crystal	space group	system	functional	result	experiment
YCrO3	Pnma	(121) surface	r²SCAN+U+rVV10	CBM depth below vacuum (semi-local functional) 2.84 eV; semilocal IP 5.84 eV	-
ThCr2Si2-type SrCo2Si2	I4/mmm	-	r²SCAN	density 5.26 g cm⁻³; ΔE vs. competing phases -10 meV/atom; energy of cohesion 4.57 eV atom⁻¹; DOS at EF 0.32 per eV per atom	-
rhombohedral Al2CuLi2 (01-18)	R-3m, #166	-	r²SCAN	WF 3.62 eV	-
SiSeS	P21/c	B on Si's site	the study of a defect (r²SCAN+rVV10, against HSE06's band edges)	ΔEf of the defect at midgap under optimal growth conditions for its formation 0.44 eV	-
M'-type O4TaY	-	-	r²SCAN+rVV10	calculated electronic band gap 4.56 eV	optical gap 5.1 eV (at an unstated temperature, from absorption and luminescence, on a powder)
tetragonal Mo2NaO6Sr (001)	P4/mmm, #123	-	r²SCAN+rVV10	γ_surf 1.43 J/m^2	-
C14 Laves phase Ru2Zr	-	-	r²SCAN	formation enthalpy -0.40 eV atom⁻¹	-
brownmillerite In2O5Sr2	Ima2, #46	-	G0W0@r²SCAN (with r²SCAN's spin-orbit coupling added)	calculated difference between the direct and fundamental band gaps (G0W0+SOC) 0.00 eV	-
Sr8Co8O23	I4/mmm	-	r²SCAN	calculated electronic band gap 0.00 eV	-
orthorhombic Ba4CN4	Pnma, #62	helium at an interstitial site	r²SCAN	single-atom helium binding energy in the host -0.35 eV; relaxation volume Ω_rel of an interstitial helium atom 4.9 Å3; change in the cell's net magnetic moment due to a single helium interstitial 0.00 μ_B	-
orthorhombic Nb2PdTa	Cmmm, #65	-	r²SCAN	formation enthalpy -0.18 eV atom⁻¹	-
hexagonal CaCu3Ga2	P6/mmm, #191	-	r²SCAN+rVV10	volume 15.7 Å3/atom	-
zinc-blende HgSe	F-43m, #216	-	r²SCAN+rVV10	calculated electronic band gap 0.00 eV	band gap 0.0 eV (zero-gap material)
orthorhombic Ga2Mg2O5	Pbcm, #57	-	r²SCAN	density 4.81 g cm⁻³; ΔE vs. competing phases 159 meV/atom; energy of cohesion 4.95 eV atom⁻¹	-
tetragonal BCu2InSe4	I-42m, #121	-	HSE06	calculated min. direct gap 0.83 eV; calculated E_gap with SO coupling 0.74 eV	-
MgPtO3	R3c	-	G0W0@r²SCAN	calculated Eg,dir − Eg (G0W0, no excitonic effects) 0.02 eV	-